Calculations on Bi15 F32 O8 Tl1 (space group #1) with HSE yield a calculated smallest valence-to-conduction band separation at the same k-point of 4.38 eV.
With r2SCAN+rVV10, we obtain for the (0001) facet of In1 Lu1 Se2 (space group #166) a VBM depth below vacuum of 4.43 eV.
With r2SCAN+U+rVV10, we obtain for Ba1 Cu1 O2 (space group #63) a magnetization M of 0.00 Bohr magnetons per atom.
Calculations on Li4 O5 W1 (space group #2) with r²SCAN yield an electron polaron level depth (E$_{CBM}$ − ε$_{pol}$) of 1.88 eV, a self-trapping energy of the electron polaron of 0.71 eV and a W-centered electron polaron level depth of 1.88 eV.
Calculations on Cs1 Mg1 S1 Sc1 Se2 (space group #10) with r2SCAN+rVV10 yield a calculated E$_{gap}$ of 1.39 eV.
Calculations on Nb1 O8 Sc1 Si2 (space group #119) with r²SCAN yield a modulus of rigidity of 112 GPa and a Young's modulus of 288 GPa.
With r²SCAN, we obtain for NaSr2Ni4Al2Si2 (space group P4/mmm) a weighted surface energy γ̄ (Wulff shape) of 0.50 J m⁻², an area fraction of the dominant facet family in the Wulff shape of 68 %, a flatness of the equilibrium crystal shape of 4.11, an elongation of the Wulff shape of 1, a Wulff shape sphericity Ψ of 0.67 and a formation energy of a 5 nm nanoparticle of -0.400 eV per atom.
With r²SCAN, we obtain for Mo19 N27 (space group #157) a volume per atom of 10.0 Å³ per atom.
Calculations on Ge20 Hg1 I3 Sb3 (space group #223) (face: (1 0 0)) with r2SCAN+rVV10 (remark: with most of the surface rearranged) yield a weighted surface energy γ̄ (Wulff shape) of 0.82 J m⁻², a flatness of the equilibrium crystal shape of 1, an elongation of the Wulff shape of 1, a Wulff shape sphericity Ψ of 0.96, a formation energy of a 5 nm nanoparticle of 0.098 eV per atom and an area fraction of {100} facets in the Wulff shape of 6 %.
With r²SCAN, we obtain for Nb3MoCo2Ni2Si4 (space group Pm) a volume per atom of 13.1 Å³ per atom.
With HSE, we obtain for F2 O2 Zn3 (space group #216) a formation energy per atom of -1.78 eV per atom.
With r2SCAN+rVV10, we obtain for the (0001) facet of N6 Pb2 Sc5 Zr2 (space group #194) a surface energy γ of 0.44 J m⁻².
With r²SCAN, we obtain for the (10$\bar{1}$0) facet of Al3 Co1 Ti2 (space group #194) a surface energy γ of 1.79 J m⁻².
Calculations on Nb15VMn16 (space group Fm-3m) with r²SCAN yield a magnetization M of 0.00 Bohr magnetons per atom.
With r²SCAN, we obtain for shandite Co$_3$Sn$_2$S$_2$ a volume per atom of 15.4 Å³ per atom. When it is measured, the volume is 15.54 Å³/atom (diffraction).
Calculations on Cs1 F6 In2 Rb1 (space group #7) with r2SCAN+rVV10 yield a magnetization M of 0.00 Bohr magnetons per atom.